Sn2SrTe3 in C2/m | LDA | atomic volume 32.5 Å³ per atom
Heusler ScCu2In in Fm-3m | PET-MAD-S 1.6 (machine-learned potential) | atomic volume 16.0 Å³ per atom; vs experiment: volume 16.09 Å³/atom (diffraction)
Na2RbF3 in Immm | LDA | atomic volume 14.9 Å³ per atom
Sr2Ca2SbBiO in I4mm, +1% strain applied along the [001] axis | r2SCAN | atomic volume 28.4 Å³ per atom